Sb2Te3, sheet / PBE / electron affinity: 4.44 eV
RuCo6Ni (space group Pm), -0.75% uniaxial strain along [001] / MACE-MPA-0 (machine-learned potential) / E_strain: 0.688 meV per atom / uniaxial stress σ (positive in tension): -2.587 GPa
intermetallic HgIn (space group R-3m) / PBEsol / basal-plane resistivity scaling figure of merit (ρ0λ): 8.469 10⁻¹⁶ Ω m² / bulk resistivity × MFP, c direction: 7.938 10⁻¹⁶ Ω m²
LaGaO₃ (lanthanum gallate) (space group Pm-3m) / PBEsol / cell volume per atom: 11.6 A^3/atom; vs experimental value: LaGaO3 (Pnma): volume = 11.78 Å³/atom (diffraction)
zirconium vanadium nitride ZrVN₂ (space group P4/mmm) / r2SCAN (remark: doubtful) / net magnetization: 0.51 μ_B/atom
Al (space group Im-3m) / revPBE / computed bandgap energy: 0.00 eV; vs experimental value: Al (phase not stated): band gap = 0 eV (a metal, no gap)
Al₂AsSb (space group R3m), under biaxial strain of -0.75% in the (0001) plane / PBE / lowest zone-center optical phonon frequency (negative if imaginary): 59.64 cm⁻¹
indium gallium selenide InGaSe₂ (space group R3m) / PET-OMat-S+D3(BJ) (machine-learned potential) / cell volume per atom: 26.8 A^3/atom
WNb₆C₂N₅ (space group P3m1), under biaxial strain of +1% in the (0001) plane / PBEsol / length of lattice vector a: 2.976 angstrom / lattice parameter c: 19.88 angstrom / crystal density: 9.099 g/cc / mean nearest-neighbor separation: 2.206 angstrom / min. Nb–1NN distance: 2.199 angstrom / d_max from Nb to its first coordination shell: 2.307 angstrom
yttrium lutetium ruthenium carbide YLuRu₆C₄ (space group P6/mmm), +2.25% biaxial strain parallel to (0001), zero out-of-plane strain / r2SCAN / density of states within about 0.4 eV of the Fermi energy: 0.417 states/eV per atom / E_strain: 23.04 meV per atom / ⟨σ∥⟩ (tension positive): 12.73 GPa
NiB (nickel monoboride) (space group P6₃/mmc), under biaxial strain of +2% in the (0001) plane / RPBE / density of states within about 0.2 eV of the Fermi energy: 0.576 states/eV per atom / mean carrier speed at the Fermi energy: 3.599 10⁵ m/s / E_strain: 5.071 meV per atom / ⟨σ∥⟩ (tension positive): 5.041 GPa
CSi₁₅ (space group Amm2) / PBEsol / ΔHf: 0.10 eV atom⁻¹